{"formula": "hexagonal SnC", "sg": "P63mc", "xc": "PBE", "remark": "without LO-TO splitting", "highest zone-center phonon [cm⁻¹]": 626}
{"formula": "Se", "sg": "Pm-3m", "xc": "PET-OMAD-S (machine-learned potential)", "shear modulus (Hill average) [GPa]": 13.45, "Young's modulus (Hill average) [GPa]": 38.10, "elastic constant C11 [GPa]": 107.0, "elastic constant C12 [GPa]": 60.69, "elastic constant C44 [GPa]": 9.20, "experiment": "Se (amorphous): shear modulus = 3.7 GPa, Young's modulus = 10.21 GPa (derived from measured elastic constants)"}
{"formula": "trigonal WSi3C4", "sg": "P3m1", "xc": "GFN1-xTB (tight binding)", "remark": "doubtful: the average over energy may be far from the value at the Fermi level itself, and can even change the other way", "density of states within about 0.4 eV of the Fermi level [states/eV per atom]": 0.278}
{"formula": "orthorhombic Nb5TaC6", "sg": "Pmm2", "case": "in the TaNb5N6 lattice", "xc": "PBE", "density of states within about 0.4 eV of the Fermi level [states/eV per atom]": 0.675}
{"formula": "trigonal Pd3Co5Fe2", "sg": "P3m1", "xc": "PBEsol", "density of states within about 0.2 eV of the Fermi level [states/eV per atom]": 1.180, "spin polarisation near the Fermi level [%]": -60.23, "largest spin moment on one atom [μB]": 2.484}
{"formula": "cubic SnNiAg2", "sg": "Fm-3m", "xc": "PBE", "density [g/cm³]": 9.409, "mean distance to the nearest neighbour [Å]": 2.824, "lattice constant a [Å]": 6.523, "mean distance from the Ag site to its 8 nearest neighbours [Å]": 2.824}
{"formula": "tetragonal Ag13Mg3", "sg": "P4mm", "xc": "EAM (force field)", "bulk modulus [GPa]": 88}
{"formula": "berndtite (SnS2)", "sg": "P-3m1", "xc": "LDA", "volume [Å³ per atom]": 21.6}
{"formula": "rhombohedral RhLiO2", "sg": "R-3m", "case": "in the LiCoO2 lattice", "xc": "MACE-MPA-0 (machine-learned potential)", "elastic constant C44 [GPa]": 95.65, "Poisson's ratio (Hill average)": 0.367, "longitudinal speed of sound in a polycrystal [km/s]": 6.924, "transverse speed of sound in a polycrystal [km/s]": 3.171, "elastic Debye temperature [K]": 521.4}
{"formula": "tetragonal GaInCu2Se4", "sg": "I-4", "case": "biaxial ε∥ = +1.5%, (110) plane", "xc": "PET-OMAD-S+D3(BJ) (machine-learned potential)", "energy relative to the unstrained cell [meV/atom]": 3.397, "mean in-plane stress, positive in tension [GPa]": 1.642}
{"formula": "tetragonal Ga2Nb3", "sg": "P4/mbm", "xc": "rSCAN", "volume [Å³ per atom]": 16.7, "experiment": "volume = 16.77 Å³/atom (diffraction)"}
{"formula": "HgZnSe2", "sg": "P3m1", "xc": "r2SCAN0", "calculated band gap [eV]": 1.58}